Computed values

When X2-Lu<sub>2</sub>SiO<sub>5</sub> in C2/c, monoclinic is calculated with r2SCAN, the net spin moment is 0.00 Bohr magnetons per atom. When Cu<sub>4</sub>GaTi<sub>3</sub>Ru<sub>4</sub>O<sub>24</sub> in Immm, orthorhombic is calculated with r2SCAN, the net spin moment is 0.00 Bohr magnetons per atom. We ran r2SCAN on Li<sub>2</sub>CdGeO<sub>4</sub> in I-42m, tetragonal and found that its bulk modulus is 78 GPa. We ran r2SCAN on Ti2GaSnC in R3m and found that its net spin moment is 0.00 Bohr magnetons per atom. In the lab, SrSO4 (Pnma) shows a volume of 12.79 Å³/atom (diffraction). We ran r2SCAN on SrSO<sub>4</sub> in Cmcm, orthorhombic and found that its V/N is 14.5 Å^3/atom. When BaTh₂N₃ in C2/m, no. 12 is calculated with r2SCAN, the shear modulus is 59 GPa and the tensile modulus is 153 GPa. We ran BEEF-vdW, on RPBE's structures on LaNiGe<sub>3</sub> (100) in I4mm, tetragonal and found that its BEEF-vdW hydrogen adsorption energy E<sub>ads</sub> is 0.15 eV, its BEEF-vdW-computed energy of adsorption for CH<sub>3</sub> is 0.73 eV and its hydrogen adsorption energy minus CH<sub>3</sub> adsorption energy calculated with the BEEF-vdW functional is -0.58 eV. When NaMg<sub>2</sub>InTe<sub>4</sub> (102) in I-42m, tetragonal is calculated with r2SCAN+rVV10, the γ<sub>surf</sub> is 0.41 J m⁻². When LiGeSi<sub>3</sub>As<sub>4</sub> in C2/m, monoclinic is calculated with r2SCAN+rVV10, the ΔH<sub>f</sub> is -0.18 eV per atom. When SrIrSn<sub>2</sub> in Cmcm, orthorhombic is calculated with rev-vdW-DF2, the net spin moment is 0.00 Bohr magnetons per atom. When CdPtO<sub>2</sub>(OH)<sub>2</sub> in P2<sub>1</sub>/c, monoclinic is calculated with r2SCAN+rVV10, the shear modulus is 61 GPa and the tensile modulus is 163 GPa. When Al<sub>7</sub>O<sub>9</sub> in C2/m, monoclinic (start: r²SCAN) is calculated with G0W0@r2SCAN, the quasiparticle residue Z<sub>F</sub> at the Fermi surface in G₀W₀ starting from r2SCAN is 0.62, the G0W0/r2SCAN relative band narrowing at E<sub>F</sub> is -2 % and the occupied quasiparticle bandwidth from one-shot GW on r2SCAN is 11.50 eV. We ran r2SCAN+rVV10 on 2H-TaS2 in P63/mmc and found that its shear modulus is 31 GPa and its tensile modulus is 78 GPa. When Sr4H2O3 in R-3m is calculated with r2SCAN, the V/N is 16.4 Å^3/atom. When EuB<sub>2</sub>O<sub>4</sub> (110) in Pccn, orthorhombic is calculated with r2SCAN, the γ<sub>surf</sub> is 0.55 J m⁻². We ran r2SCAN, harmonic on Ba<sub>2</sub>Hf<sub>6</sub>N<sub>9</sub> in P-31m, trigonal and found that its min. optical phonon freq. at Γ (DFT-r2SCAN, neg. if imag.) is 69 1/cm, its r2SCAN maximum zone-center phonon frequency without the nonanalytic correction is 619 1/cm, its r2SCAN frequency of the softest cell-doubling mode (imaginary shown as negative) is 35 1/cm, its largest imaginary phonon frequency (r2SCAN, given as negative, 0 if none) is 0 1/cm, its upper limit of the r2SCAN phonon spectrum is 661 1/cm and its average phonon frequency ⟨ω⟩ calculated with r2SCAN is 325 1/cm. We ran HSE06 on RaY₂Se₄ in Pnma, no. 62 and found that its calculated smallest direct gap is 2.30 eV and its bandgap calculated with spin–orbit coupling (SOC) is 2.19 eV. When Ti<sub>13</sub>Sn<sub>8</sub>N<sub>7</sub> (0001) in R3m, rhombohedral is calculated with r2SCAN (remark: on the first side of (0001), next to Sn), the energy barrier for H<sub>2</sub>O dissociation from the molecularly adsorbed state (r²SCAN) is 1.40 eV, the r2SCAN H<sub>2</sub>O(g) dissociative chemisorption barrier is 1.30 eV, the r²SCAN co-adsorption energy of adjacent H<sub>2</sub>O fragments is 0.75 eV and the E<sub>TS</sub>(H<sub>2</sub>O dissociation, r²SCAN) is 1.30 eV. When half-Heusler MgAuSn is calculated with r2SCAN, the bulk modulus is 80 GPa. We ran r2SCAN+rVV10 on half-Heusler LiMgSb (110) and found that its semilocal IP is 4.61 eV and its semilocal electron affinity χ = E<sub>vac</sub> − E<sub>C</sub> is 3.14 eV. When MnFe<sub>3</sub>Pd<sub>4</sub> in P4mm, tetragonal is calculated with r2SCAN, the bulk modulus is 161 GPa. We ran r2SCAN on FeCo<sub>4</sub>Al<sub>3</sub> in P4/mmm, tetragonal and found that its ΔH<sub>f</sub> is -0.45 eV per atom. Experimentally, FeN (F-43m) has a volume of 9.99 Å³/atom (diffraction). We ran r2SCAN on FeN in F-43m, cubic and found that its V/N is 10.9 Å^3/atom. When Sc2Hf3Ir3Cu2Sn2Sb3 in R3m is calculated with r2SCAN, the shear modulus is 71 GPa and the tensile modulus is 182 GPa.